Within hybrid DFT (HSE06), Ti2Fe4GaAs (space group P4/mmm) is found to have a calculated band-gap energy of 1.71 eV.
Within hybrid DFT (HSE06), w-InN is found to have a calculated band-gap energy of 0.71 eV. Measurements on it find a band gap of 0.7 eV (photoluminescence).